First-principles data

compound, space group, system, functional, remark, result, experimental value
LiBC4N4, P-43m, -, PBEsol, -, lattice parameter a 5.498 angstrom; calculated density 1.218 g/cm³; avg. NN distance r_NN 1.289 angstrom, "a = 5.481 Å (X-ray diffraction), density 1.228 g/cm³ (cubic, calculated from X-ray cell)"
VRuCoPt, Pmmm, -, PET-OMat-S (machine-learned potential), -, volume 13.1 A^3/atom, -
Zn2Al2N2SO, Pm, -, PBEsol, -, ΔE_f -1.15 eV per atom, -
Mn2Co3Al, Cmmm, -0.5% uniaxial strain along [001], PBEsol, -, net spin moment 1.34 μB/atom, -
GaTeS, P21/c, -, PET-OMAD-S (machine-learned potential), -, arithmetic mean of the Voigt and Reuss shear moduli 21.62 GPa; VRH Young's modulus 55.34 GPa; Hill-averaged Poisson ratio 0.280; v_L (polycrystal) 3.626 km s⁻¹; v_t (polycrystal) 2.005 km s⁻¹; Debye temperature from elastic constants 231.8 K, -
Hf4WIn3, P4/mmm, -, MACE-MPA-0 (machine-learned potential), -, frequency of the lowest Γ-point optical mode (negative values denote imaginary frequencies) 50.07 cm^-1, -
CeRu2P2, I4/mmm, -, OFR2, -, volume 15.8 A^3/atom, -
Cs2KCrF6, Fm-3m, -, LDA (VWN), -, conduction-band effective mass 2.40 m₀, -
TiSnTaS6, P3m1, "+1% uniaxial strain along [11-20], other dimensions held", N12, -, N(E) within ~0.2 eV of E_F 0.333 states/eV per atom, -
FeC4N6, P4_2/mnm, -, r²SCAN, -, elastic tensor component C33 269.0 GPa; elastic tensor component C44 20.74 GPa; Hill-averaged Poisson ratio 0.387, -
AuCu8, I4/mmm, -, GFN1-xTB (tight binding), -, volume 14.5 A^3/atom, -
Rb3TaTe4, I-43m, +2.4% biaxial strain in the (001) plane, MS1, -, volume 47.2 A^3/atom, -
NiAs-type PtSn, -, -, BLYP, -, N(E) within ~0.2 eV of E_F 0.383 states/eV per atom; mean Fermi speed 9.346 10⁵ m/s, -
Ga5N2PAs2, R3m, -1.6% biaxial strain in the (0001) plane, PET-OMat-S (machine-learned potential), -, strain energy E_s 4.736 meV/atom; mean in-plane normal stress in the tension-positive convention -2.684 GPa, -
Ce2STeH2, P-3m1, -, PBEsol+SOC, -, calculated band gap 0.00 eV, -
ordered Ga0.5Al0.5P0.75Sb0.25, Cm, -, GFN1-xTB (tight binding), -, frequency of the lowest Γ-point optical mode (negative values denote imaginary frequencies) 40.05 cm^-1, -
SrSiS3, Pm-3m, -, r²SCAN, -, ΔE_f -1.03 eV per atom, -
Fe, Fm-3m, +1.5% uniaxial strain along [111], rMS-RPBEl, doubtful, volume 12.0 A^3/atom, unstrained Fe (Fm-3m): volume 11.58 Å³/atom (diffraction)
CH4N2Te, P2_12_12, at 0.5 GPa, M06-SX, -, calculated E_g^dir 3.169 eV; harmonic average of the effective mass of holes over crystal directions 0.763 m₀, -
ordered Hf2Zr0.5Ti0.5N2O3, Cm, at 4 GPa, PET-MAD-S 1.6 (machine-learned potential), -, volume 13.4 A^3/atom, -
Ca2ScBiO6, R-3, -, PBEsol, -, harmonic average of the effective mass of holes over crystal directions 1.397 m₀, -
MgAlInSiO6, R3, -, r2SCAN+rVV10, -, ΔE_f -2.84 eV per atom, -
GeC, P6_3/mmc, -3.6% uniaxial strain along [0001], GFN1-xTB (tight binding), doubtful: it relaxed to a cell whose proportions differ from the given one's by over 8%; without LO-TO splitting, highest-frequency Γ mode without LO–TO splitting 809 cm^-1, -
LaAuGa6, P4/mmm, -1.5% biaxial strain in the (001) plane, PET-OMAD-S (machine-learned potential), -, strain energy E_s 2.336 meV/atom; mean in-plane normal stress in the tension-positive convention -1.089 GPa, -